Simulation summary

* GaVGe2 (space group R3m): LDA density of states within about 0.2 eV of the Fermi level 0.682 states/eV per atom, mean Fermi velocity 4.461 10⁵ m/s
* intermetallic PtPdFe₂ (space group Pmmm, orthorhombic): PET-OMat-S (machine-learned potential) volume 13.9 Å³/atom
* hafnium tin sulfide (HfSn₃S₈) (space group R3̄m, rhombohedral): r²SCAN hole mass (harmonic mean over directions) 0.881 m_e
* As (space group P4/mmm, tetragonal): r2SCAN+D3(BJ) volume 19.4 Å³/atom; vs experiment: As (R-3m): volume = 21.30 Å³/atom (4 K, diffraction)
* ordered Ga₀.₅Al₀.₅As (space group P3m1, trigonal), (0001) biaxial strain, ε = +2%: SevenNet-0+D3(BJ) (machine-learned potential) (remark: without LO-TO splitting) highest zone-center phonon frequency 297 cm-1
* iron nitride (Fe₃N₄) (space group Fd3̄m, cubic): r2SCAN+rVV10 net magnetic moment 0.20 μB/atom
* cadmium scandium oxide (CdSc₂O₄) (space group Fd3̄m, cubic), keeping the CdIn₂O₄ lattice: PBE mean distance to the nearest neighbour 2.201 Å, mean distance from the Sc site to its 6 nearest neighbours 2.185 Å
* Ti₂Mo₂CN (space group Imm2, orthorhombic), (100) biaxial strain, ε = -0.8%: PBEsol density of states within about 0.2 eV of the Fermi level 0.748 states/eV per atom, energy relative to the unstrained cell 2.622 meV/atom, mean in-plane stress, positive in tension -4.247 GPa
* titanium palladium silicide (TiPdSi) (space group F4̄3m, cubic): r²SCAN calculated smallest direct gap 1.704 eV
* HfV3O8 (space group Pmmm), +1.5% biaxial strain in the (001) plane: MACE-MPA-0 (machine-learned potential) volume 11.3 Å³/atom
* intermetallic W₃Ti₂ (space group C2/m, monoclinic): PET-MAD-S 1.6 (machine-learned potential) volume 16.0 Å³/atom
* intermetallic TiAl₅ (space group C2/m, monoclinic): PBE mean distance from the Ti site to its 12 nearest neighbours 2.843 Å